First-principles data

YNi₂Zn₄ (I4/mmm, no. 139), (100) surface plane, film 9.5 angstroms in thickness by HSE → work function 3.93 eV
Y₃CuGa₂Al₃ (P6̄2m, no. 189), (101̄0) surface plane, film 12.0 angstroms in thickness by r²SCAN+rVV10 → work function 3.38 eV
YCuO3 (Pbcm), N substituting for O (next to 2 Cu), 1 in 24 by GGA-PBEsol → net spin moment of the cell 1 μB, largest spin moment on one atom 0.558 μB
Cd4MgZnS6 (P1) by evGW0@r²SCAN → theoretical band gap 2.88 eV
NiNbO4 (C2/m) by r²SCAN → theoretical band gap 0.00 eV
ZrReS₄ (C2/m, no. 12) by PET-MAD-S 1.6 (machine-learned potential) (remark: doubtful: it includes the strain energy of another functional's geometry) → energy of formation -1.06 eV/atom
MoRuAl (I4mm, no. 107), (110) surface plane, film 10.4 angstroms in thickness by HSE12s → theoretical band gap 0.00 eV
ordered GeS₀.₂₅Te₀.₇₅ (Cm, no. 8), I_Te (site 1 of 4), substitution level 1/12 by WC (remark: doubtful: it includes the strain energy of another functional's geometry) → substitution energy 0.44 eV
FeCoPdNi (P4mm, no. 99) by PET-OMat-S (machine-learned potential) (remark: without LO-TO splitting) → top optical phonon 247 cm-1
Ti5Cu3 (P4/mmm), Mg substituting for Ti (site 2 of 3), 1 in 20 by EV93 → density of states within about 0.4 eV of the Fermi level 1.009 states/eV per atom
RuNbO₄ (P4̄2₁m, no. 113), F_O (next to 1 Nb and 2 Ru), substitution level 1/16 by r²SCAN → density of states within about 0.4 eV of the Fermi level 0.336 states/eV per atom
HfTiMnRh (P4mm, no. 99), V_Hf⁰, 32-site supercell, all Δμ = 0 relative to the elemental phases by MACE-MPA-0 (machine-learned potential) → defect formation energy 3.12 eV
Hg2Zn3Se2S2Te (Pm) by Stillinger-Weber (force field) → transverse speed of sound in a polycrystal 2.130 km/s, elastic Debye temperature 243.8 K
YZrSb (I4/mmm, no. 139), Bi_Sb, substitution level 1/10 by HSE → density of states within about 0.4 eV of the Fermi level 0.800 states/eV per atom
LiCaGaF6 (P312) by GGA-PBEsol → mean electron mass 0.62 m_e
Pb₂SnSTe₂ (P3̄m1, no. 164), Se_S, substitution level 1/4 by LDA → substitution energy 0.15 eV
Y₂BiTe (R3̄m, no. 166), Se_Te, substitution level 1/7 by r²SCAN → substitution energy -0.68 eV
LuInI₆ (C2, no. 5) by HSE06+D3 → theoretical band gap 2.61 eV
ordered In₀.₅Al₀.₅P₀.₂₅Sb₀.₇₅ (Cm, no. 8), (010) surface plane, film 6.6 angstroms in thickness by r²SCAN → electron affinity 4.63 eV
ordered Ba₀.₅Sr₀.₅InP (Imma, no. 74) by r²SCAN → bulk modulus 35 GPa
monoclinic ZnAs₂, Tl_Zn (site 2 of 2), dopant: Tl, 6.25% by HSE → theoretical widest gap near the Fermi level 0.764 eV, theoretical gap between filled and empty levels 0.000 eV; vs measured: undoped ZnAs2 (monoclinic, P21/c): band gap = 1.05 eV (exciton optical spectroscopy)
HfPd₉Bi₂ (P4/mmm, no. 123) by optB88-vdW → density of states within about 0.4 eV of the Fermi level 0.483 states/eV per atom
Sr₂Pd₃GaGe₄ (C222, no. 21), K_Sr, substitution level 1/6 by GGA-PBEsol → lattice constant a 6.090 Å, lattice constant b 6.087 Å, lattice constant c 10.55 Å, mean distance from the doped site to its 16 nearest neighbours 3.354 Å, change in volume per atom 0.289 %
WAlO₄ (C2/m, no. 12), vanadium dopant on a W site, substitution level 1/6 by HSE → substitution energy -1.38 eV
AgCu₆ (R3̄, no. 148) by r²SCAN → volume 12.3 Å³/atom
GaAl5As5Sb (Pm), Se substituting for As (site 5 of 5), 1 in 20 by LDA → theoretical widest gap near the Fermi level 0.721 eV, theoretical gap between filled and empty levels 0.000 eV
YAu₂Ga₂ (I4/mmm, no. 139), Zn_Ga, substitution level 1/10 by WC (remark: doubtful: it includes the strain energy of another functional's geometry) → substitution energy 0.19 eV
Pb₆S₂SeTe₃ (C2/m, no. 12), (010) surface plane, film 19.7 angstroms in thickness by r²SCAN → theoretical band gap 0.73 eV
Ir₄Cu (I4/m, no. 87), (101) surface plane, film 12.8 angstroms in thickness by SCAN+rVV10 (remark: doubtful: it includes the strain energy of another functional's geometry) → surface energy 3.36 J/m2
Pd6Sb2P (P31m), neutral Pd vacancy (11-fold site), 27-atom cell by r²SCAN → mean outward shift of the defect site's first shell of neighbours 0.006 Å, largest shift of a host atom 0.321 Å
Sc₃GaAl₂N₆ (Cm, no. 8) by r²SCAN → energy of formation -1.57 eV/atom
CuBS₂ (I4̄2d, no. 122) by r²SCAN → lattice constant a 4.989 Å, lattice constant c 9.031 Å; vs measured: a = 5.044, c = 8.947 Å (powder X-ray diffraction)